Calculated properties

According to DFT-PBE, monoclinic titanium orthosilicate (TiSiO4) (#5) has a mass per unit volume of 1.853 g/cm^3, a ⟨dNN⟩ of 1.674 Å, an a-axis length of 5.628 Å, a unit-cell parameter b of 9.749 Å, a unit-cell parameter c of 9.142 Å and a lattice parameter β (conventional cell) of 90.01 °.

As measured, CrF3 (R-3c) has a density of 3.8 g/cm³ (288 to 298 K) and a = 4.98, c = 13.22 Å (trigonal). According to DFT-PBEsol, CrF3 (R-3c) has a mass per unit volume of 3.877 g/cm^3, a ⟨dNN⟩ of 1.902 Å, an a-axis length of 4.953 Å, a unit-cell parameter c of 13.18 Å and a mean distance between the chromium site and the 6 closest atoms of 1.902 Å.

Experimentally, TlAlSe2 (I4/mcm) has a = 8.131, c = 6.325 Å. According to DFT (LDA), tetragonal TlAlSe2 (#140) has a mass per unit volume of 6.688 g/cm^3, a ⟨dNN⟩ of 2.585 Å, an a-axis length of 7.862 Å, a unit-cell parameter c of 6.254 Å and a mean distance between the aluminum site and the 4 closest atoms of 2.405 Å.

Experiment gives HfSiO4 (hafnon, zircon type, I41/amd) a density of 7 g/cm³. According to DFT-PBE, hexagonal hafnium(IV) silicate (HfSiO4) (#186) has a mass per unit volume of 3.207 g/cm^3, a ⟨dNN⟩ of 1.684 Å, an a-axis length of 5.834 Å, a unit-cell parameter c of 9.505 Å and a mean distance between the hafnium site and the 4 closest atoms of 1.937 Å.

At the DFT-PBE level, rhombohedral Mg2WGeO6 (#146) shows a mass per unit volume of 5.827 g/cm^3, a ⟨dNN⟩ of 1.995 Å, an a-axis length of 5.363 Å, a unit-cell parameter c of 13.77 Å and a mean distance between the tungsten site and the 6 closest atoms of 1.960 Å.

At the DFT-PBEsol level, trigonal MgHg2Te3 (#156) shows a mass per unit volume of 6.536 g/cm^3, a ⟨dNN⟩ of 2.808 Å, an a-axis length of 4.597 Å, a unit-cell parameter c of 22.45 Å and a mean distance between the mercury site and the 4 closest atoms of 2.820 Å.

At the DFT-PBEsol level, orthorhombic Zn3Pt3Si2 (#47) shows a mass per unit volume of 12.45 g/cm^3, a ⟨dNN⟩ of 2.633 Å, an a-axis length of 3.917 Å, a unit-cell parameter b of 3.989 Å, a unit-cell parameter c of 7.147 Å and a mean distance between the zinc site and the 12 closest atoms of 2.711 Å.

According to DFT-r2SCAN, Ge2ZrHfO6 (Amm2) has a mass per unit volume of 6.079 g/cm^3, a ⟨dNN⟩ of 1.940 Å, an a-axis length of 8.000 Å, a unit-cell parameter b of 5.790 Å, a unit-cell parameter c of 6.026 Å and a mean distance between the hafnium site and the 6 closest atoms of 2.088 Å.